rhombohedral NaNbWO6 (R3) by SevenNet-0 (machine-learned potential) => elastic modulus C11 140.1 GPa, elastic modulus C12 64.03 GPa, elastic modulus C13 54.08 GPa, elastic modulus C33 170.6 GPa, elastic modulus C44 -6.50 GPa
tetragonal HfTeF2 (P4/mmm), biaxial ε∥ = +2%, (001) plane by B3LYP => theoretical smallest direct gap 1.116 eV
trigonal Ba3ZrPb2O9 (P-3m1) by DFT-PBE => theoretical bandgap 1.1 eV
ordered W0.5Mo0.5S2, nanosheet, under an in-plane biaxial strain of +1% by rev-vdW-DF2 => E_vac − E_VBM 5.8 eV
trigonal MoWCrN3 (P3m1) by DFT-r2SCAN => DOS within ~0.2 eV of EF 0.702 states/eV per atom
rhombohedral Al4C2Sn (R3m), 8 GPa by PBE+D3(BJ) => cell parameter a 3.168 Å, cell parameter along the c axis 33.95 Å, crystal density 4.231 g/cm³, average nearest-neighbor distance 2.098 Å, distance from carbon to the closest atom in its first coordination shell 1.852 Å, maximum first-shell bond length around carbon 2.099 Å
monoclinic ordered SnS0.25Se1.75 (Pm), lattice parameters set to Mo4SSe7 values by DFT-r2SCAN => theoretical bandgap 0.0 eV
monoclinic AgCu4As3S4 (Pm), biaxial ε∥ = +0.75%, (001) plane by DFT-PBE => cell parameter a 5.514 Å, b 3.912 Å, cell parameter along the c axis 11.37 Å, crystal density 4.857 g/cm³, average nearest-neighbor distance 2.289 Å, distance from silver to the closest atom in its first coordination shell 2.447 Å
trigonal NiRhCo2 (P3m1), lattice parameters set to RuRhCo2 values by DFT-PBEsol => DOS within ~0.2 eV of EF 1.157 states/eV per atom, average Fermi velocity 2.781 10⁵ m/s, spin polarisation of the electronic states near the Fermi level -45.11 %, highest spin moment of any atom 1.774 Bohr magnetons, direction-averaged Drude plasma frequency 5.542 eV, ħω_p,ab 6.013 eV
monoclinic Na5InGe2 (P21/m), -0.8% [100] uniaxial strain by MACE-MPA-0 (machine-learned potential) => mean atomic volume 28 Å^3/atom
monoclinic LaLuCu2O4 (C2/m) by SevenNet-0 (machine-learned potential) (remark: without LO-TO splitting) => highest phonon wavenumber at q = 0 (without LO–TO splitting) 673 cm^-1
Nb2CSi (R-3m) by DFT-r2SCAN => DOS within ~0.2 eV of EF 0.594 states/eV per atom, average Fermi velocity 4.605 10⁵ m/s
AlB2-type ScB2 (P6/mmm) by DFT-PBEsol => mean atomic volume 10 Å^3/atom [measured: volume 10.08 Å³/atom (diffraction)]
orthorhombic Bi4O4TeSe (Cmmm), -1% [010] uniaxial strain by MS2 (remark: doubtful: the gap is so narrow that the bands may be crossed or inverted) => theoretical smallest direct gap 1.115 eV
orthorhombic Mn3Fe3Ga2 (Amm2) by DFT-PBEsol => ΔHf -0.1 eV atom⁻¹
VWN2 (Pmn21), +4.5% biaxial strain in the (001) plane, other dimensions held by DFT-r2SCAN => DOS within ~0.2 eV of EF 0.725 states/eV per atom, E_strain 65.83 meV/atom, mean biaxial stress (tension positive) 19.14 GPa
monoclinic TiSi3O8 (C2/m) by PBE0 => theoretical bandgap 4.3 eV
cubic indium monobismuthide (InBi) (Pm-3m) by PW91 (remark: doubtful: it includes the strain energy of another functional's geometry) => ΔHf 0.1 eV atom⁻¹
trigonal EuAl2Si2 (P-3m1) by DFT-r2SCAN (remark: doubtful) => DOS within ~0.2 eV of EF 0.529 states/eV per atom, spin polarisation of the electronic states near the Fermi level 77.93 %
hexagonal ordered Hf0.5Ti0.5N (P-6m2) by PET-OMat-S (machine-learned potential) (remark: without LO-TO splitting) => highest phonon wavenumber at q = 0 (without LO–TO splitting) 659 cm^-1
trigonal Mg3Hg2ZnTe6 (P3m1) by DFT-PBE => ΔHf -0.6 eV atom⁻¹
hexagonal TaW2Mo2C5 (P-6m2), P-6m2-type order, 13% pairs of dissimilar atoms by revPBE (remark: doubtful: it includes the strain energy of another functional's geometry) => relative energy vs. the P3m1 ordering with 20% heteroatomic pairs -0.279 meV/atom
tetragonal Mg3FeTe4 (P-4m2), biaxial ε∥ = +2.4%, (110) plane by MACE-MPA-0 (machine-learned potential) => E_strain 4.813 meV/atom, mean biaxial stress (tension positive) 0.972 GPa
orthorhombic Hf3Si3N8 (Imm2) by DFT-r2SCAN => theoretical bandgap 1.9 eV
ZrSnS4 (P2/m), at 1 GPa by PBE+D3(BJ) => cell parameter a 5.607 Å, b 3.624 Å, cell parameter along the c axis 6.369 Å, crystal density 4.341 g/cm³, average nearest-neighbor distance 2.548 Å, distance from zirconium to the closest atom in its first coordination shell 2.546 Å
orthorhombic Ge2ZrHfO6 (Pmm2) by DFT-PBEsol => ΔHf -2.4 eV atom⁻¹
tetragonal InAgZr2O6 (I-42m), lattice parameters set to InAgTi2O6 values by revTPSS => CBM effective mass 0.33 m0
cubic barium aluminum tantalate (Ba2AlTaO6) (Fm-3m) by DFT-PBE (remark: doubtful: it includes the strain energy of another functional's geometry) => ΔHf -3.1 eV atom⁻¹
orthorhombic tridymite (silicon(IV) oxide) (C2221), +3.38% [001]/[010] shear strain by PBE0@PBE => theoretical smallest direct gap 8.064 eV [measured: unstrained SiO2 (P42/mnm): optical gap 8.75 eV (single crystal, 290 K, optical absorption threshold)]
La2TiGaS6 (Fm-3m) by DFT-PBE => DOS within ~0.2 eV of EF 0.602 states/eV per atom
Li6Hf2Se7 (C2/c) by revPBE (remark: doubtful: it includes the strain energy of another functional's geometry) => ΔHf -1.2 eV atom⁻¹
InBN2 (P3m1) by PW91 => mean atomic volume 11 Å^3/atom